NaHF2 (R-3m) | DFT (PBEsol) | ΔH<sub>f</sub>: -2.29 eV/atom; vs experiment: formation enthalpy -920.5 kJ/mol (298.15 K, evaluated thermochemical table)
ZrTi5N6 (C2/m), +1.2% uniaxial strain along [100] | GFN1-xTB (tight binding) | E(ε) − E(0): 1.371 meV atom⁻¹ | stress along the uniaxial loading direction (positive for tension): 3.499 GPa
LaRe2SiC (Cmcm) | DFT (PBEsol) | ΔH<sub>f</sub>: -0.42 eV/atom
TiTa<sub>2</sub>Al<sub>9</sub> (Fmmm), (001) biaxial strain, ε = +0.5% | DFT (PBEsol) (remark: without LO-TO splitting) | top zone-centre optical mode: 374 cm⁻¹
ordered Ge<sub>1.5</sub>Sn<sub>1.5</sub>N<sub>4</sub> (R-3m), (11-20) biaxial strain, ε = +1% | DFT (PBEsol) | strain component in the direction normal to (11-20): -0.487 %
K<sub>2</sub>MgSnO<sub>4</sub> (F-43m) | DFT (PBE) | V/N: 21.9 Å^3/atom
ZrNb3N4 (R-3m), at 4 GPa | DFT (PBEsol) (remark: doubtful) | density of states N(E) averaged over approximately E<sub>F</sub> ± 0.2 eV: 0.448 states/eV per atom
15R-SiC, (0001) biaxial strain, ε = +1% | DFT (PBEsol) | average electron effective mass: 0.34 mₑ; vs experiment: unstrained SiC (15R, R3m): electron mass 1 m_e
ordered Ge<sub>0.5</sub>Si<sub>0.5</sub>O<sub>2</sub> (C222<sub>1</sub>), (010) biaxial strain, ε = +1% | MACE-MPA-0 (machine-learned potential) | E(ε) − E(0): 0.413 meV atom⁻¹ | mean in-plane stress σ<sub>∥</sub> (positive = tensile): 0.421 GPa
WMoTe4, sheet | HSE06 hybrid DFT | E<sub>vac</sub> − E<sub>CBM</sub>: 3.47 eV
Ta<sub>2</sub>NbWO<sub>8</sub> (Imm2), (001) biaxial strain, ε = +0.8% | r2SCAN meta-GGA | density of states N(E) averaged over approximately E<sub>F</sub> ± 0.4 eV: 0.367 states/eV per atom
Sn3PbS2Se2, sheet, +3% biaxial strain in its plane | PET-OMat-S (machine-learned potential) | E(ε) − E(0): 10.89 meV atom⁻¹ | average in-plane stress σ<sub>2D</sub> (+ tensile, − compressive): 1.123 N/m
BaPbZr<sub>2</sub>O<sub>6</sub> (Pmm2), (001) in-plane biaxial strain of +3%, no out-of-plane cell relaxation | DFT-LDA | calculated bandgap energy: 3.12 eV
SnCuO<sub>2</sub> (Pm), P = 1.5 GPa | r2SCAN meta-GGA | calculated bandgap energy: 0.00 eV
LaCuS2 (P21/c) | B3LYP | calculated smallest valence-to-conduction band gap at the same k-point: 2.699 eV
AgGaSeS (I2<sub>1</sub>2<sub>1</sub>2<sub>1</sub>), (001) in-plane biaxial strain of -3%, no out-of-plane cell relaxation | r2SCAN meta-GGA (remark: doubtful) | E(ε) − E(0): 19.80 meV atom⁻¹
ordered In<sub>0.875</sub>Al<sub>0.125</sub>P<sub>0.75</sub>As<sub>0.25</sub> (Pm) | MACE-MPA-0+D3(BJ) (machine-learned potential) | ΔH<sub>f</sub>: -0.22 eV/atom
tausonite (SrTiO<sub>3</sub>), (001) biaxial strain, ε = +1% | DFT (PBE) | V/N: 12.4 Å^3/atom; vs experiment: unstrained SrTiO3 (Pm-3m): volume 11.91 Å³/atom (diffraction)
rocksalt NaBr (Fm-3m), (001) biaxial strain, ε = -1.2% | PET-OMat-S+D3(BJ) (machine-learned potential) (remark: without LO-TO splitting) | top zone-centre optical mode: 162 cm⁻¹; vs experiment: NaBr (Fm-3m): highest zone-centre phonon 135 cm⁻¹ (film, far-infrared transmission)
Na<sub>2</sub>SO (P31m) | PBE0@PBE | calculated bandgap energy: 3.11 eV
Pb2SiGe3 (P3m1) | PET-OMat-S (machine-learned potential) | ΔH<sub>f</sub>: 0.28 eV/atom
BaAl<sub>2</sub>TiO<sub>6</sub> (I-42m) | MACE-MPA-0+D3(BJ) (machine-learned potential) | min. optical phonon freq. at Γ (imag. as negative): -275.7 cm⁻¹
Li<sub>3</sub>SI (R3) | DFT (PBE) | C<sub>13</sub>: 16.36 GPa | C<sub>33</sub>: 46.09 GPa | C<sub>44</sub>: 15.39 GPa | VRH Poisson's ratio: 0.246 | longitudinal acoustic velocity (polycrystalline average): 4.076 km/s | v<sub>t</sub> (polycrystal): 2.366 km/s
Ca<sub>2</sub>TiTaO<sub>6</sub> (I4/m) | MACE-MPA-0 (machine-learned potential) | ΔH<sub>f</sub>: -3.17 eV/atom
ordered Hf<sub>0.8</sub>Zr<sub>0.2</sub>Se<sub>2</sub> (P-3m1) | r2SCAN+D3(BJ) | V/N: 25.2 Å^3/atom
MnZnO<sub>2</sub> (P-6m2) | DFT (PBEsol) (remark: not the ground state) | calculated bandgap energy: 0.00 eV
ZnSn<sub>3</sub>O<sub>4</sub> (P4mm) | rev-vdW-DF2 | hole effective mass (harmonic mean over directions): 0.913 mₑ
ordered PtS<sub>0.2</sub>Se<sub>1.2</sub>Te<sub>0.6</sub> (P3m1), (0001) biaxial strain, ε = +1% | r2SCAN+D3(BJ) | density of states N(E) averaged over approximately E<sub>F</sub> ± 0.4 eV: 0.320 states/eV per atom | E(ε) − E(0): 2.109 meV atom⁻¹ | mean in-plane stress σ<sub>∥</sub> (positive = tensile): 1.254 GPa
SnBiInSe<sub>4</sub>, sheet | PW91 (remark: doubtful) | IP: 5.83 eV
BiSbTe<sub>3</sub> (R3m), P = 4 GPa | PET-MAD-S 1.6 (machine-learned potential) | V/N: 30.3 Å^3/atom
rocksalt RbCl (Fm-3m) | MS2 | calculated bandgap energy: 5.56 eV; vs experiment: band gap 8.2 eV (rocksalt, 80 K, direct, Γ15(3/2)-Γ1 interband threshold, optical absorption)
TlScS2 (P63/mmc), +1% biaxial strain in the (0001) plane | PET-OMAD-S (machine-learned potential) | E(ε) − E(0): 1.442 meV atom⁻¹ | mean in-plane stress σ<sub>∥</sub> (positive = tensile): 1.035 GPa